With DFT (r2SCAN), we obtain for Tl3In3WO12 in R3 an E_f of -1.5 eV/atom.
With DFT (r2SCAN), we obtain for cubic LuNi₄Sn in F4̄3m, no. 216 a rigidity modulus of 59 GPa and a Young's modulus of 157 GPa.
Calculations on tetragonal PbY₄Te₃ in I4/mmm, no. 139 with r2SCAN+rVV10 yield a magnetic moment of 0.0 μB/atom.
Calculations on rhombohedral Ca₈Cd₂As₂S₇ in R3̄m, no. 166 with r2SCAN+rVV10 yield an E_f of -2.0 eV/atom.
Calculations on monoclinic Hg₂Nb₂O₇ in C2/c, no. 15 with DFT (r2SCAN) yield a compression modulus of 72 GPa.
Calculations on tetragonal Nb₄WSiB₂(001) in I4/mcm, no. 140 with DFT (r2SCAN) yield a work function of 4.5 eV.
With evGW0, we obtain for SnGeO3 in R-3 a theoretical band gap of 4.4 eV.
Calculations on trigonal Ca₂Hf₇O₁₆(21̄1̄2) in P3̄1c, no. 163 with DFT (r2SCAN) yield an E_vac − E_VBM of 6.7 eV.
With DFT (r2SCAN), we obtain for tetragonal Ba₂HfO₄(001) in I4/mmm, no. 139 (remark: with the H2O split) an E_ads(H₂O) of -1.40 eV.
With DFT (r2SCAN), we obtain for triclinic K₂Ca₄Si₈O₂₁ in P1̄, no. 2 a compression modulus of 72 GPa.
With r2SCAN+rVV10, we obtain for monoclinic InGa₂Te₃ in C2/m, no. 12 an E_f of -0.4 eV/atom.
Calculations on monoclinic Hg₂Ti₃O₈ in C2/c, no. 15 with DFT (r2SCAN) yield an E_f of -2.3 eV/atom.
With r2SCAN+rVV10, we obtain for CaMgCu2P2 in P-3m1 an E_f of -0.7 eV/atom.
Calculations on rhombohedral Ti₃Tl₂B₄ in R3̄m, no. 166 with DFT (r2SCAN) yield an E_f of -0.6 eV/atom.
With DFT (r2SCAN), we obtain for orthorhombic Sc₅As₃ in Pnma, no. 62 an average volume per atom of 20 A^3/atom.
Calculations on cubic Li₃Rh₄AgCd₄Sn₄(110) in P4̄3m, no. 215 with RPBE (remark: relaxed again to a volume 9% larger than its try's) yield a RPBE adsorption energy of H of -0.18 eV.
Calculations on orthorhombic CdAl₂O₄ in Pnma, no. 62 with DFT (r2SCAN) yield a static ε_r of 13.
Calculations on Ag at an interstitial site in tetragonal MgHg₂CdSe₄ in I4̄2m, no. 121 with r2SCAN+rVV10 (remark: may include the filling of a band) yield an E_bind (single Ag interstitial) of -1.34 eV.
With DFT (r2SCAN), we obtain for monoclinic Sc₆SiSe₅(131) in C2/m, no. 12 a surface formation energy of 0.6 J/m^2.
With DFT (r2SCAN), we obtain for orthorhombic RhPd₂Au₃Be₄ in Amm2, no. 38 a magnetic moment of 0.0 μB/atom.
Calculations on Li2Te2O5 in Pbcn with DFT (r2SCAN) yield a magnetic moment of 0.0 μB/atom.
With DFT (r2SCAN), we obtain for Ba4Sc3TcO12 in P4/mmm a magnetic moment of 0.0 μB/atom.
Calculations on orthorhombic GeOF₂ in Pnma, no. 62 with r2SCAN+rVV10 yield a theoretical lowest direct bandgap of 4.50 eV.
With r2SCAN+U, we obtain for Bi2Ni6O9 in P-3 a magnetic moment of 0.0 μB/atom.
Calculations on trigonal CoAsO₄ in P3₁21, no. 152 with r2SCAN+U yield an average volume per atom of 14 A^3/atom.
Calculations on monoclinic Ba₄Ga₂TiTeO₁₂ in C2/m, no. 12 (ion: Mn4+) with a hybrid's calculation of manganese's light (HSE06 ΔSCF on r2SCAN+U's structure, scaled to measurement) yield a photon energy of the ²E_g → ⁴A_2g line of tetravalent manganese of 1.77 eV.
With DFT (r2SCAN), we obtain for orthorhombic BaAg₂SnS₄ in I222, no. 23 an E_f of -0.9 eV/atom.
With DFT (r2SCAN), we obtain for cubic Sc₆Nb₂₁C₂₆ in Fm3̄m, no. 225 a magnetic moment of 0.0 μB/atom.
With DD-r2SCANH with spin-orbit coupling, we obtain for monoclinic ordered In₀.₅Al₀.₅Se in C2/c, no. 15 a theoretical band gap of 0.8 eV.
Calculations on tetragonal ZrFe₂Si₂ in I4/mmm, no. 139 with DFT (r2SCAN) yield a maximum local moment m_max of 2.55 Bohr magnetons, a spontaneous magnetization of 0.83 T and an absolute spin polarisation at the Fermi level of 36 %.
Calculations on trigonal W₃Te₂Se₄ in P3m1, no. 156 with G0W0 from r2SCAN (with r2SCAN's spin-orbit coupling added) yield a minimum vertical band gap from one-shot GW with spin-orbit coupling of 0.78 eV and a theoretical offset of the smallest direct gap above the band gap in G0W0 with SOC of 0.19 eV.
With DFT (r2SCAN), we obtain for monoclinic Ba₈Bi₂O₁₁ in P2₁/c, no. 14 a theoretical density of 6.59 g/cm^3, an energy above the lowest-energy combination of other phases of 48 meV per atom and a cohesive energy E_c of 4.91 eV/atom.